| formula | symmetry | system | method | remark | result | experiment |
|---|---|---|---|---|---|---|
| In2SeS | P3m1 | sheet, 4 layers | HSE06@PBE | doubtful | ionization energy 5.9 eV | - |
| Tl₂AlInSe₄ (100) surface | #121 | 4.0 Å thick | DFT (PBEsol) | - | γ_surf 0.2 J/m^2 | - |
| HfZr₃O₈ | #38 | neutral O vacancy defect (site 4 of 6), 24-atom simulation cell | DFT (PBEsol) | - | maximum displacement of a host atom from its unrelaxed position 0.078 Å | - |
| rock-salt SrO | Fm-3m | - | DFT (PBE) | - | average electron effective mass 0.53 m_0 | electron mass = 0.77 m_e (polaron, Hall mobility) |
| YTaS₆ | #6 | - | r2SCAN+D3(BJ) | - | lattice parameter a 5.114 Å; b 3.547 Å; lattice parameter c 9.168 Å; calculated density 4.647 g/cm³; average nearest-neighbor distance 2.321 Å; interaxial angle β in the conventional cell 96.71 deg | - |
| CoFe (112̄0) surface | #166 | 5.1 Å thick | DFT (LDA) | - | computed E_gap 0.0 eV | bulk CoFe (phase not stated): band gap = 0 eV (metallic, no gap) |
| orthorhombic MgSiN2 | Pna21 | (100) surface, 7.9 Å film | PET-OMat-S (machine-learned potential) | - | γ_surf 1.8 J/m^2 | - |
| Cd₂HgSeTe₂ | #156 | As substituting for Te (next to 3 Cd and 1 Hg), 12.5% As doping | DFT (r2SCAN) | - | computed occupied-unoccupied gap 0.000 eV | - |
| AlGaN₂ | #123 | - | DFT (PBEsol) | - | atomic volume 9 Å3/atom | - |
| WMoS2Te2 | P3m1 | neutral W vacancy, 24-atom cell, from the pure elements | LAK | doubtful: it includes the strain energy of another functional's geometry | formation energy 3.1 eV | - |
| cristobalite-type boron orthophosphate | #82 | neutral P vacancy defect, 30-atom simulation cell | HSE03 | - | computed maximum bandgap in the neighbourhood of the Fermi energy 5.452 eV; computed occupied-unoccupied gap 0.206 eV; total spin moment per cell 1 Bohr magnetons; largest local magnetic moment (spin contribution) 0.209 Bohr magnetons | - |
| OsRuP₄ | #14 | - | HSE03 | - | computed E_gap 1.2 eV | - |
| AgP₂BiSe₆ | #148 | 2D sheet, 2L | PBE+D3(BJ) | - | cleavage energy 0.4 J/m^2 | - |
| alpha-quartz SiO2 | P3121 | (0001) surface, 5.5 Å film | HSE06+D3(BJ) | - | computed smallest valence-to-conduction band gap at the same k-point 5.279 eV | bulk SiO2 (P42/mnm): optical gap = 8.75 eV (single crystal, 290 K, optical absorption threshold) |
| TaSTe | F-43m | (001) surface, 10.6 Å film | DFT (PBE) | - | E_vac − E_CBM 4.7 eV | - |
| CdZnO₂ | #156 | neutral Cd vacancy defect, 36-atom supercell, elemental reference states | DFT (r2SCAN) | doubtful: it includes the strain energy of another functional's geometry | formation energy 5.1 eV | - |
| BeZnS2 | R3m | (11-20) surface, 5.4 Å film | DFT (PBEsol) | - | ionization energy 6.3 eV | - |
| L12 Pd₃Fe (111) surface | - | 8.8 Å thick | DFT (r2SCAN) | - | work function φ 4.9 eV | - |
| SrPbHfTiO6 | I-4 | - | DFT (PBEsol) | - | atomic volume 13 Å3/atom | - |
| RhCo (100) surface | #59 | 9.1 Å thick | DFT (r2SCAN) | doubtful: it includes the strain energy of another functional's geometry | γ_surf 2.3 J/m^2 | - |
| wurtzite BeO | P63mc | Li substituting for Be, under +2.4% of biaxial strain in the (0001) plane, 4.17% Li | DFT (PBE) | - | computed maximum bandgap in the neighbourhood of the Fermi energy 6.933 eV; computed occupied-unoccupied gap 0.000 eV | undoped BeO (wurtzite, P63mc): band gap = 10.6 eV |
| In₂TeSe | #186 | 2D sheet, 2L | DFT (LDA) | - | computed smallest valence-to-conduction band gap at the same k-point 0.744 eV | - |
| MgY₂C₂ (112̄0) surface | #187 | 3.7 Å thick | DFT (PBEsol) | - | γ_surf 0.9 J/m^2 | - |
| Ti₂PtNiSi₂ | #26 | neutral Ti vacancy defect (next to 4 Ni, 2 Pt, 5 Si and 4 Ti), 24-atom supercell, elemental reference states | DFT (PBE) | - | formation energy 3.2 eV | - |